Relaxed structures from a DFT study of N on O's site in SrBi2Ta2O9 (Cmc21)

They can include metastable forms and reference structures, such as a clean host or a free molecule. Learned potentials proposed many of the starting structures, and made any amorphous part.

A periodic cell (Bi16NO71Sr8Ta16, charge -1), relaxed in r2SCAN with forces of up to 0.19 eV/Å left:
112
Lattice="0 0 -11.1166 0 11.1055 -5.5583 12.5713 -2.7764 0" pbc="T T T"
O 10.465 8.414 -15.533
O 1.686 8.361 -15.415
O 6.289 8.421 -15.116
O 12.561 3.908 -14.077
O 8.628 4.57 -14.099
O 3.952 7.32 -14.113
Ta 10.477 4.18 -14.01
Ta 2.101 6.948 -14.037
Sr 0.027 9.738 -14
Bi 5.025 3.982 -13.521
Bi 7.542 6.76 -13.524
Bi 5.021 9.534 -13.531
O 10.435 2.677 -12.765
O 2.114 5.455 -12.766
O 10.442 8.23 -12.763
O 1.702 2.695 -12.602
O 10.881 5.491 -12.618
O 1.699 8.273 -12.632
O 6.282 2.674 -12.32
O 6.275 5.453 -12.327
O 6.296 8.233 -12.334
O 8.622 0.989 -11.328
O 12.563 1.635 -11.323
O 3.946 3.777 -11.321
O 8.629 6.547 -11.332
O 12.57 7.187 -11.316
O 3.95 9.323 -11.328
Sr 0.018 1.38 -11.186
Ta 10.471 1.377 -11.237
Ta 2.097 4.162 -11.226
Sr 0.014 6.933 -11.211
Ta 10.477 6.93 -11.236
Ta 2.103 9.71 -11.242
Bi 7.532 -1.209 -10.744
Bi 4.985 1.565 -10.707
Bi 7.54 4.333 -10.74
Bi 5.032 7.118 -10.744
N 2.189 0.111 -9.979
O 10.432 2.861 -9.985
O 2.114 5.656 -9.996
O 10.455 8.414 -9.977
O 10.876 0.056 -9.843
O 1.686 2.881 -9.814
O 10.881 5.606 -9.845
O 1.69 8.386 -9.85
O 6.283 5.655 -9.553
O 6.302 8.42 -9.551
O 6.259 0.088 -9.54
O 6.299 2.876 -9.54
O 8.626 -0.998 -8.553
O 12.558 3.891 -8.552
O 8.629 4.557 -8.556
O 3.954 7.322 -8.552
O 12.564 -1.617 -8.498
Ta 2.129 1.365 -8.507
O 3.974 1.842 -8.51
Ta 10.481 4.173 -8.458
Ta 10.479 -1.374 -8.45
Sr 0.005 4.159 -8.411
Ta 2.098 6.967 -8.444
Sr 0.017 9.726 -8.423
Bi 7.54 1.206 -7.957
Bi 5.024 3.983 -7.961
Bi 7.552 6.763 -7.968
Bi 5.006 9.524 -7.947
O 2.122 -0.057 -7.155
O 10.437 2.678 -7.205
O 2.12 5.462 -7.201
O 10.449 8.229 -7.207
O 10.858 -0.06 -7.052
O 10.879 5.483 -7.063
O 1.659 8.242 -7.088
O 1.665 2.748 -7.037
O 6.265 -0.096 -6.77
O 6.304 2.685 -6.761
O 6.294 5.46 -6.765
O 6.305 8.225 -6.776
O 8.617 1.001 -5.769
O 3.962 3.79 -5.755
O 8.639 6.549 -5.766
O 3.957 9.268 -5.815
O 0.005 9.963 -5.763
Sr 0.021 1.38 -5.668
Ta 10.471 1.384 -5.67
O 12.549 1.651 -5.728
Ta 2.103 4.123 -5.701
Ta 10.488 6.931 -5.678
Sr 0.017 6.937 -5.649
Ta 2.118 9.749 -5.646
Bi 7.538 -1.209 -5.182
Bi 5.031 1.568 -5.184
Bi 7.548 4.346 -5.182
Bi 5.025 7.111 -5.202
O 2.118 0.08 -4.412
O 10.425 2.872 -4.417
O 2.098 5.629 -4.415
O 10.873 0.055 -4.282
O 1.697 2.83 -4.273
O 10.887 5.608 -4.284
O 6.273 0.101 -3.995
O 6.302 2.87 -3.984
O 6.277 5.642 -3.985
O 8.625 -1.007 -2.994
O 0.002 1.139 -2.968
O 3.951 1.776 -2.99
Ta 10.476 -1.375 -2.897
Ta 2.103 1.393 -2.893
Sr 0.015 4.169 -2.874
Bi 7.521 1.211 -2.395
O 2.133 -0.131 -1.687
O 10.875 -0.068 -1.502
O 6.257 -0.103 -1.205

A periodic cell (Bi16NO71Sr8Ta16, charge +1), relaxed in r2SCAN with forces of up to 0.22 eV/Å left:
112
Lattice="0 0 -11.1166 0 11.1055 -5.5583 12.5713 -2.7764 0" pbc="T T T"
O 10.446 8.388 -15.51
O 6.226 8.429 -15.194
O 8.624 4.556 -14.157
O 12.555 3.919 -14.093
O 3.964 7.302 -14.076
Ta 10.486 4.174 -14.031
Ta 2.118 6.946 -14.028
Sr 0.012 9.711 -13.991
Bi 5.024 9.515 -13.577
Bi 5.031 3.933 -13.51
Bi 7.594 6.735 -13.494
O 10.433 2.713 -12.737
O 2.069 5.49 -12.731
O 1.715 8.308 -12.657
O 10.517 8.262 -12.738
O 1.715 2.715 -12.614
O 10.866 5.502 -12.646
O 6.331 8.227 -12.357
O 6.336 2.676 -12.329
O 6.299 5.43 -12.349
O 8.607 1.002 -11.367
O 3.962 3.828 -11.354
O 8.626 6.577 -11.39
O 12.542 1.611 -11.306
O 12.567 7.154 -11.283
O 3.965 9.29 -11.27
Sr 12.55 -1.338 -11.227
Ta 10.463 1.387 -11.242
Ta 2.109 4.137 -11.25
Sr 0.009 6.927 -11.237
Ta 10.488 6.926 -11.248
Ta 2.126 9.694 -11.235
Bi 7.499 -1.261 -10.823
Bi 7.53 4.291 -10.767
Bi 5.03 7.075 -10.83
Bi 5.001 1.514 -10.719
O 3.5 -0.658 -10.31
O 2.081 5.627 -9.973
N 2.223 -0.007 -9.873
O 10.443 2.843 -9.936
O 10.849 5.575 -9.865
O 10.468 8.37 -9.938
O 10.847 0.042 -9.85
O 1.72 2.873 -9.825
O 1.682 8.358 -9.849
O 6.284 0.066 -9.573
O 6.276 5.627 -9.576
O 6.318 8.393 -9.607
O 6.319 2.85 -9.542
O 3.974 7.287 -8.652
O 0.074 1.109 -8.613
Ta 10.451 -1.374 -8.47
O 8.615 -1.042 -8.503
O 3.965 1.782 -8.543
O 8.618 4.578 -8.494
O 0.007 6.73 -8.472
Ta 2.136 6.925 -8.501
Sr 12.553 6.946 -8.51
Ta 2.093 1.422 -8.424
Sr 12.569 1.419 -8.449
Ta 10.466 4.187 -8.448
Bi 5.11 9.558 -8.213
Bi 7.548 1.199 -8
Bi 5.019 3.945 -7.999
Bi 7.497 6.737 -8.014
O 10.459 2.701 -7.172
O 2.137 5.481 -7.174
O 10.471 8.25 -7.161
O 10.923 -0.062 -7.088
O 2.126 0.001 -7.051
O 10.88 5.533 -7.06
O 1.846 8.276 -7.067
O 1.659 2.761 -7.046
O 6.28 -0.087 -6.787
O 6.313 2.681 -6.784
O 6.233 5.479 -6.751
O 6.209 8.258 -6.803
O 8.635 0.96 -5.792
O 3.963 3.747 -5.782
Ta 10.488 1.357 -5.684
Ta 2.112 4.143 -5.677
Sr 12.563 4.111 -5.686
O -0.001 4.408 -5.711
O 8.563 6.589 -5.746
Ta 10.382 6.925 -5.679
Ta 1.894 9.703 -5.719
O 0.021 10.015 -5.711
Sr 0.014 1.357 -5.645
Bi 7.568 -1.208 -5.285
Bi 5.031 1.557 -5.227
Bi 7.554 4.274 -5.192
Bi 5.087 6.951 -5.228
O 10.437 2.827 -4.403
O 2.14 5.588 -4.375
O 1.706 8.29 -4.359
O 2.113 0.023 -4.34
O 10.87 0.017 -4.298
O 1.715 2.8 -4.289
O 10.885 5.6 -4.324
O 6.247 0.005 -4.005
O 6.325 2.822 -4.015
O 6.266 5.608 -4.026
O 8.613 -1.036 -2.981
O 3.967 1.755 -2.992
Ta 10.459 -1.379 -2.894
O 0.012 1.14 -2.941
Ta 2.111 1.386 -2.905
Sr 0.007 4.163 -2.887
Bi 7.564 1.188 -2.38
O 2.153 -0.106 -1.626
O 10.854 -0.043 -1.519
O 6.234 -0.132 -1.244

A periodic cell (Bi16NO71Sr8Ta16, charge +3), relaxed in r2SCAN with forces of up to 0.62 eV/Å left:
112
Lattice="0 0 -11.1166 0 11.1055 -5.5583 12.5713 -2.7764 0" pbc="T T T"
O 10.491 8.359 -15.486
O 1.799 8.414 -15.439
O 6.248 8.407 -15.178
O 8.622 4.537 -14.146
O 0.017 6.728 -14.126
Ta 10.47 4.174 -14.036
Sr 12.515 6.93 -13.954
Ta 2.122 6.95 -13.987
O 3.966 7.311 -14.025
Bi 5.046 3.955 -13.534
Bi 7.576 6.738 -13.535
Bi 5.045 9.497 -13.51
O 10.497 2.739 -12.706
O 2.095 5.461 -12.743
O 10.857 5.516 -12.651
O 10.523 8.278 -12.71
O 1.695 2.707 -12.638
O 1.682 8.287 -12.639
O 6.351 2.684 -12.34
O 6.294 5.441 -12.349
O 6.342 8.223 -12.343
O 8.599 1.024 -11.375
O 3.961 3.784 -11.357
O 8.606 6.59 -11.37
Sr 12.478 -1.333 -11.254
O 12.566 1.575 -11.278
Ta 2.099 4.096 -11.284
Ta 10.456 6.92 -11.253
O 3.96 9.305 -11.339
O 0.015 9.944 -11.283
Ta 10.44 1.382 -11.241
Sr 12.538 4.125 -11.24
Ta 2.105 9.67 -11.238
Bi 7.492 -1.265 -10.818
Bi 5.107 1.608 -10.757
Bi 7.577 4.341 -10.762
Bi 5.04 7.053 -10.824
O 3.48 -0.526 -10.219
O 2.082 5.552 -9.967
N 2.352 -0.032 -9.877
O 10.833 0.026 -9.857
O 1.743 2.726 -9.894
O 10.45 2.817 -9.91
O 10.838 5.558 -9.884
O 1.715 8.336 -9.877
O 10.481 8.346 -9.914
O 6.301 0.086 -9.585
O 6.284 5.642 -9.575
O 6.314 8.393 -9.603
O 6.352 2.882 -9.539
O 0.093 1.105 -8.598
Sr 12.498 6.924 -8.566
O 3.957 7.266 -8.646
Ta 10.446 -1.376 -8.469
O 8.616 -1.06 -8.499
Sr 12.534 1.423 -8.47
O 3.948 1.818 -8.537
O 8.612 4.574 -8.509
O 0.01 6.737 -8.499
Ta 2.132 6.862 -8.539
Ta 10.452 4.182 -8.447
Ta 2.08 1.518 -8.328
Bi 5.118 9.576 -8.222
Bi 7.548 1.193 -8.008
Bi 5.02 3.962 -7.98
Bi 7.481 6.769 -8.015
O 2.16 -0.101 -7.231
O 2.122 5.464 -7.183
O 10.921 -0.049 -7.092
O 10.482 2.72 -7.142
O 10.863 5.546 -7.066
O 1.807 8.256 -7.101
O 10.463 8.268 -7.129
O 1.645 2.77 -7.003
O 6.283 -0.096 -6.785
O 6.316 2.686 -6.783
O 6.197 8.269 -6.799
O 6.234 5.491 -6.738
O 8.631 0.964 -5.769
O 3.946 3.755 -5.78
Ta 1.836 9.623 -5.82
O 0.033 9.995 -5.76
Ta 10.474 1.347 -5.681
Sr 12.52 4.092 -5.676
O 0.015 4.406 -5.681
O 8.532 6.605 -5.713
Ta 10.342 6.916 -5.679
Sr 12.536 -1.412 -5.617
Ta 2.108 4.196 -5.629
Bi 7.576 -1.217 -5.28
Bi 5.029 1.559 -5.223
Bi 7.542 4.251 -5.213
Bi 5.096 6.948 -5.221
O 2.124 0.038 -4.381
O 10.453 2.805 -4.373
O 2.167 5.676 -4.408
O 10.868 -0.002 -4.298
O 1.72 2.83 -4.263
O 10.88 5.59 -4.333
O 6.248 0.005 -4.012
O 6.325 2.818 -4.012
O 6.262 5.589 -4.016
O 8.6 -1.051 -2.984
O 3.963 1.753 -3.01
Ta 10.44 -1.387 -2.891
O 0.028 1.104 -2.924
Ta 2.111 1.401 -2.924
Sr 12.538 1.399 -2.885
Bi 7.562 1.182 -2.418
O 2.241 -0.051 -1.518
O 10.839 -0.031 -1.532
O 6.236 -0.121 -1.256

A periodic cell (Bi16NO71Sr8Ta16, charge +3, atomic moments summing to 1.5 μB), relaxed in r2SCAN with forces of up to 0.62 eV/Å left:
112
Lattice="0 0 -11.1166 0 11.1055 -5.5583 12.5713 -2.7764 0" pbc="T T T"
O 1.784 8.393 -15.455
O 10.461 8.363 -15.494
O 6.254 8.408 -15.163
O 8.616 4.528 -14.16
O 0.01 6.736 -14.122
Ta 10.464 4.171 -14.037
Ta 2.121 6.95 -13.987
Sr 12.517 6.912 -13.954
O 3.964 7.299 -14.042
Bi 5.052 3.963 -13.539
Bi 7.574 6.748 -13.526
Bi 5.058 9.507 -13.504
O 10.48 2.737 -12.71
O 2.078 5.473 -12.737
O 10.844 5.51 -12.653
O 10.535 8.274 -12.72
O 1.697 2.712 -12.636
O 1.696 8.301 -12.643
O 6.367 2.705 -12.345
O 6.291 5.449 -12.348
O 6.346 8.224 -12.328
O 8.597 1.026 -11.371
O 3.962 3.799 -11.361
O 8.604 6.599 -11.374
Sr 12.48 -1.313 -11.264
O 12.553 1.582 -11.283
Ta 2.104 4.092 -11.28
Ta 10.457 6.923 -11.253
O 3.961 9.308 -11.302
O 0 9.93 -11.273
Ta 10.441 1.39 -11.238
Sr 12.54 4.133 -11.247
Ta 2.113 9.677 -11.233
Bi 7.486 -1.257 -10.816
Bi 5.101 1.622 -10.772
Bi 7.568 4.345 -10.765
Bi 5.032 7.064 -10.821
O 3.599 -0.689 -10.312
O 2.089 5.569 -9.978
N 2.58 -0.057 -9.864
O 10.83 0.026 -9.855
O 1.728 2.766 -9.877
O 10.442 2.821 -9.906
O 10.826 5.557 -9.882
O 1.696 8.337 -9.869
O 10.477 8.349 -9.916
O 6.294 0.089 -9.578
O 6.274 5.642 -9.57
O 6.311 8.395 -9.592
O 6.352 2.886 -9.539
O 0.113 1.07 -8.652
O 3.932 1.795 -8.564
Ta 2.12 6.857 -8.559
Sr 12.492 6.94 -8.586
O 3.941 7.287 -8.625
Ta 10.431 -1.38 -8.475
O 8.608 -1.066 -8.487
Sr 12.531 1.426 -8.472
O 8.614 4.578 -8.486
O 0.005 6.727 -8.504
Ta 10.451 4.188 -8.444
Ta 2.053 1.509 -8.331
Bi 5.113 9.591 -8.215
Bi 7.545 1.206 -8.01
Bi 5.021 3.971 -7.984
Bi 7.473 6.773 -8.014
O 2.119 -0.052 -7.155
O 2.115 5.475 -7.178
O 10.933 -0.062 -7.099
O 10.488 2.72 -7.139
O 10.891 5.554 -7.062
O 1.745 8.26 -7.105
O 10.488 8.264 -7.132
O 1.652 2.764 -7.026
O 6.291 -0.087 -6.778
O 6.307 2.683 -6.789
O 6.198 8.281 -6.79
O 6.22 5.492 -6.747
O 8.637 0.964 -5.778
O 3.943 3.754 -5.789
Ta 1.816 9.593 -5.843
Ta 10.477 1.339 -5.687
Sr 12.506 4.069 -5.672
O 0.023 4.384 -5.698
O 8.528 6.604 -5.73
Ta 10.333 6.916 -5.68
O 0.048 10.032 -5.674
Sr 12.546 -1.42 -5.614
Ta 2.11 4.198 -5.633
Bi 7.578 -1.216 -5.276
Bi 5.032 1.55 -5.225
Bi 7.538 4.254 -5.215
Bi 5.093 6.961 -5.209
O 10.47 2.795 -4.376
O 2.156 5.655 -4.396
O 2.11 0.019 -4.345
O 10.866 -0.004 -4.3
O 1.729 2.817 -4.274
O 10.867 5.59 -4.337
O 6.253 0.008 -4.009
O 6.321 2.82 -4.019
O 6.261 5.592 -4.02
O 8.6 -1.055 -2.975
O 3.965 1.744 -2.996
Ta 10.441 -1.384 -2.891
O 0.024 1.122 -2.925
Ta 2.113 1.396 -2.922
Sr 12.542 1.399 -2.886
Bi 7.575 1.194 -2.411
O 2.201 -0.064 -1.516
O 10.83 -0.026 -1.532
O 6.244 -0.109 -1.256

A periodic cell (Bi16NO71Sr8Ta16, atomic moments summing to 0.7 μB), relaxed in r2SCAN with forces of up to 0.30 eV/Å left:
112
Lattice="0 0 -11.1166 0 11.1055 -5.5583 12.5713 -2.7764 0" pbc="T T T"
O 10.455 8.408 -15.534
O 1.686 8.322 -15.436
O 6.3 8.421 -15.114
O 12.556 3.908 -14.078
O 8.619 4.557 -14.119
O 3.954 7.314 -14.112
Ta 10.471 4.173 -14.014
Ta 2.105 6.946 -14.024
Sr 0.01 9.704 -13.99
Bi 5.031 3.984 -13.529
Bi 7.549 6.761 -13.528
Bi 5.034 9.535 -13.535
O 10.432 2.676 -12.763
O 2.107 5.459 -12.756
O 10.474 8.231 -12.764
O 1.71 2.697 -12.603
O 10.865 5.482 -12.62
O 1.706 8.281 -12.638
O 6.314 2.682 -12.343
O 6.276 5.456 -12.334
O 6.3 8.231 -12.334
O 8.617 0.993 -11.338
O 12.563 1.624 -11.312
O 3.958 3.776 -11.338
O 8.622 6.563 -11.337
O 3.956 9.319 -11.325
O 0 9.947 -11.305
Sr 12.563 -1.37 -11.22
Ta 10.465 1.379 -11.237
Ta 2.108 4.149 -11.232
Sr 0.01 6.931 -11.216
Ta 10.476 6.926 -11.239
Ta 2.108 9.702 -11.233
Bi 7.536 -1.22 -10.77
Bi 5.051 1.567 -10.767
Bi 7.552 4.343 -10.752
Bi 5.024 7.119 -10.758
N 2.099 0.071 -9.951
O 10.435 2.858 -9.976
O 2.122 5.649 -9.993
O 10.462 8.407 -9.974
O 10.864 0.048 -9.843
O 1.707 2.881 -9.808
O 10.869 5.601 -9.849
O 1.696 8.376 -9.848
O 6.275 0.084 -9.56
O 6.31 2.869 -9.559
O 6.272 5.641 -9.554
O 6.302 8.415 -9.555
O 0.03 1.117 -8.568
O 3.953 1.738 -8.573
Ta 10.463 -1.378 -8.459
O 8.621 -1.021 -8.531
O 12.559 3.902 -8.549
Ta 10.477 4.178 -8.456
O 8.626 4.559 -8.549
Ta 2.104 6.942 -8.465
O 3.952 7.325 -8.547
Ta 2.1 1.422 -8.424
Sr 12.564 1.398 -8.427
Sr 0.004 9.725 -8.445
Bi 7.55 1.208 -7.97
Bi 5.044 3.997 -7.979
Bi 7.543 6.764 -7.981
Bi 5.038 9.54 -7.992
O 10.448 2.678 -7.204
O 2.109 5.459 -7.196
O 10.462 8.23 -7.199
O 10.899 -0.077 -7.069
O 2.12 -0.043 -7.128
O 10.89 5.495 -7.06
O 1.659 8.237 -7.09
O 1.647 2.745 -7.032
O 6.272 -0.098 -6.781
O 6.302 2.677 -6.782
O 6.271 5.459 -6.782
O 6.298 8.239 -6.776
O 8.628 0.975 -5.793
O 3.951 3.772 -5.78
O 8.621 6.558 -5.77
Ta 10.48 1.372 -5.677
O 12.553 1.641 -5.724
Ta 2.105 4.143 -5.676
Sr 12.569 4.141 -5.653
Ta 10.463 6.926 -5.677
O 3.954 9.358 -5.746
Ta 2.096 9.671 -5.705
O 0.021 9.98 -5.723
Sr 0.007 1.366 -5.638
Bi 7.549 -1.212 -5.203
Bi 5.029 1.561 -5.191
Bi 7.548 4.342 -5.187
Bi 5.035 7.111 -5.187
O 2.113 0.07 -4.401
O 10.423 2.853 -4.418
O 2.111 5.614 -4.399
O 10.868 0.045 -4.286
O 1.704 2.821 -4.279
O 10.876 5.601 -4.292
O 6.273 0.083 -4
O 6.307 2.864 -4.001
O 6.27 5.645 -4.003
O 8.62 -1.015 -2.993
O 0.003 1.146 -2.963
O 3.96 1.768 -2.991
Ta 10.47 -1.379 -2.895
Ta 2.11 1.386 -2.893
Sr 0.012 4.162 -2.87
Bi 7.554 1.204 -2.417
O 2.129 -0.132 -1.68
O 10.864 -0.063 -1.506
O 6.277 -0.098 -1.224

A periodic cell (Bi16NO71Sr8Ta16, charge +2, atomic moments summing to 0.7 μB), relaxed in r2SCAN with forces of up to 0.26 eV/Å left:
112
Lattice="0 0 -11.1166 0 11.1055 -5.5583 12.5713 -2.7764 0" pbc="T T T"
O 1.751 8.347 -15.463
O 10.472 8.372 -15.496
O 6.24 8.419 -15.178
O 8.623 4.546 -14.149
O -0.001 6.711 -14.112
Ta 10.477 4.174 -14.032
Ta 2.12 6.947 -14.002
Sr 12.543 6.933 -13.97
O 3.963 7.302 -14.049
Bi 5.043 3.951 -13.521
Bi 7.583 6.742 -13.513
Bi 5.039 9.516 -13.532
O 10.467 2.725 -12.72
O 2.079 5.465 -12.744
O 10.517 8.27 -12.722
O 1.709 2.695 -12.62
O 10.864 5.51 -12.65
O 1.695 8.295 -12.649
O 6.348 2.686 -12.333
O 6.297 5.442 -12.346
O 6.34 8.23 -12.342
O 8.606 1.009 -11.374
O 3.962 3.812 -11.356
O 8.617 6.582 -11.378
O 12.553 1.589 -11.295
Ta 2.104 4.112 -11.266
O 3.961 9.298 -11.305
O 0.004 9.938 -11.281
Sr 12.512 -1.34 -11.235
Ta 10.454 1.383 -11.241
Sr 12.558 4.135 -11.24
Ta 10.473 6.921 -11.25
Ta 2.115 9.682 -11.236
Bi 7.494 -1.258 -10.809
Bi 7.56 4.325 -10.758
Bi 5.036 7.065 -10.824
Bi 5.06 1.574 -10.736
O 3.455 -0.603 -10.295
O 2.076 5.587 -9.977
N 2.295 0.001 -9.92
O 10.843 0.031 -9.853
O 1.731 2.796 -9.856
O 10.443 2.825 -9.922
O 10.844 5.563 -9.876
O 1.699 8.346 -9.865
O 10.475 8.355 -9.924
O 6.297 0.085 -9.574
O 6.283 5.642 -9.572
O 6.316 8.396 -9.6
O 6.339 2.874 -9.535
O 0.083 1.106 -8.601
O 3.961 7.273 -8.646
Ta 10.45 -1.376 -8.467
O 8.617 -1.05 -8.506
Sr 12.553 1.417 -8.459
O 3.957 1.806 -8.527
O 8.616 4.577 -8.505
O 0.002 6.723 -8.495
Ta 2.132 6.885 -8.527
Sr 12.524 6.933 -8.543
Ta 2.091 1.484 -8.354
Ta 10.46 4.182 -8.448
Bi 5.12 9.577 -8.211
Bi 7.549 1.204 -8.001
Bi 5.021 3.961 -7.984
Bi 7.49 6.761 -8.009
O 2.138 -0.063 -7.164
O 10.471 2.71 -7.154
O 2.13 5.462 -7.187
O 10.921 -0.055 -7.088
O 10.873 5.538 -7.064
O 1.799 8.244 -7.092
O 10.472 8.258 -7.144
O 1.651 2.764 -7.019
O 6.287 -0.087 -6.782
O 6.315 2.688 -6.779
O 6.203 8.264 -6.798
O 6.235 5.489 -6.742
O 8.633 0.965 -5.775
O 3.953 3.751 -5.78
Ta 1.864 9.64 -5.788
Ta 10.479 1.351 -5.681
Sr 12.536 4.097 -5.678
O 0.008 4.406 -5.697
O 8.549 6.6 -5.728
Ta 10.364 6.919 -5.68
O 0.028 10.002 -5.733
Sr 12.558 -1.416 -5.628
Ta 2.109 4.176 -5.646
Bi 7.573 -1.21 -5.277
Bi 5.032 1.562 -5.222
Bi 7.55 4.265 -5.203
Bi 5.095 6.956 -5.216
O 2.123 0.044 -4.386
O 10.448 2.815 -4.386
O 2.154 5.636 -4.394
O 10.871 0.007 -4.297
O 1.717 2.817 -4.275
O 10.882 5.594 -4.329
O 6.247 0.007 -4.005
O 6.325 2.825 -4.012
O 6.267 5.601 -4.019
O 8.609 -1.044 -2.98
O 3.964 1.755 -3
Ta 10.45 -1.383 -2.893
O 0.022 1.12 -2.936
Ta 2.111 1.389 -2.917
Sr 12.558 1.392 -2.883
Bi 7.562 1.19 -2.397
O 2.19 -0.115 -1.613
O 10.85 -0.04 -1.524
O 6.238 -0.123 -1.248

A periodic cell (Bi16NO71Sr8Ta16, charge +5), relaxed in r2SCAN with forces of up to 0.34 eV/Å left:
112
Lattice="0 0 -11.1166 0 11.1055 -5.5583 12.5713 -2.7764 0" pbc="T T T"
O 3.756 10.267 -16.084
O 1.851 8.432 -15.424
O 10.387 8.352 -15.438
O 6.324 8.395 -15.151
O 8.602 4.49 -14.163
O 0.016 6.782 -14.133
Ta 10.462 4.159 -14.028
Ta 2.129 6.977 -13.961
O 3.986 7.264 -14.008
Sr 12.469 6.853 -13.94
Bi 5.069 4.027 -13.582
Bi 7.604 6.745 -13.522
Bi 5.105 9.46 -13.492
O 1.685 2.762 -12.652
O 10.564 2.753 -12.668
O 10.514 8.29 -12.686
O 2.037 5.539 -12.641
O 10.805 5.517 -12.641
O 1.693 8.335 -12.644
O 6.451 2.747 -12.448
O 6.295 5.471 -12.335
O 6.375 8.22 -12.302
O 3.986 3.828 -11.463
O 8.588 1.085 -11.408
Sr 12.457 -1.293 -11.314
Ta 2.134 4.102 -11.289
O 8.585 6.585 -11.322
O 12.566 7.15 -11.254
O 3.958 9.328 -11.334
Ta 10.419 1.392 -11.219
Sr 12.528 4.116 -11.239
O 0.02 4.282 -11.159
Ta 10.443 6.925 -11.232
Ta 2.103 9.672 -11.204
Bi 5.274 1.595 -11.05
Bi 7.498 -1.257 -10.858
Bi 5.026 7.077 -10.805
Bi 7.59 4.367 -10.75
O 1.947 2.628 -9.873
O 10.444 2.812 -9.868
O 2.135 5.478 -9.865
O 10.817 5.554 -9.872
O 1.717 8.3 -9.89
O 10.464 8.34 -9.877
N 3.058 -0.094 -9.777
O 10.75 -0.007 -9.84
O 6.35 0.135 -9.669
O 6.292 2.879 -9.584
O 6.316 8.406 -9.593
O 6.261 5.638 -9.529
O 3.701 0.73 -9.066
O 0.042 1.053 -8.675
Sr 12.482 6.95 -8.586
O 3.936 7.3 -8.583
Sr 12.451 1.49 -8.487
O 8.598 4.592 -8.482
O 0.009 6.75 -8.507
Ta 2.113 6.851 -8.538
Ta 10.304 -1.371 -8.446
O 8.505 -1.083 -8.404
Ta 10.437 4.212 -8.428
Ta 1.79 1.491 -8.311
Bi 5.12 9.61 -8.236
Bi 7.503 1.265 -8.071
Bi 5.097 4.149 -8.011
Bi 7.505 6.845 -8.015
O 10.912 -0.059 -7.095
O 2.074 -0.004 -7.131
O 10.502 2.747 -7.109
O 1.581 2.799 -7.072
O 2.079 5.55 -7.083
O 10.889 5.579 -7.055
O 1.702 8.335 -7.118
O 10.498 8.297 -7.082
O 6.248 2.701 -6.86
O 6.273 -0.057 -6.811
O 6.22 5.536 -6.774
O 6.224 8.338 -6.78
O 8.611 0.995 -5.756
O 3.909 3.757 -5.826
O 8.513 6.614 -5.763
Ta 1.818 9.611 -5.825
Ta 10.455 1.343 -5.683
Sr 12.487 4.074 -5.664
O 0.013 4.376 -5.651
Ta 10.318 6.928 -5.658
Ta 2.091 4.223 -5.599
O 0.05 10.056 -5.573
Sr 12.493 -1.424 -5.534
Bi 7.588 -1.178 -5.322
Bi 5.024 1.59 -5.229
Bi 7.58 4.261 -5.203
Bi 5.12 7 -5.181
O 2.111 -0.024 -4.276
O 10.825 -0.005 -4.29
O 1.737 2.779 -4.29
O 10.46 2.779 -4.342
O 2.164 5.612 -4.306
O 10.827 5.58 -4.327
O 6.34 2.828 -4.061
O 6.261 0.024 -4.033
O 6.292 5.601 -4.03
O 3.973 1.752 -2.971
Ta 10.426 -1.376 -2.876
O 8.58 -1.048 -2.945
O 0.009 1.143 -2.909
Ta 2.123 1.409 -2.903
Sr 12.534 1.41 -2.89
Bi 7.655 1.192 -2.534
O 10.816 0.002 -1.528
O 2.173 0.039 -1.393
O 6.298 -0.045 -1.309
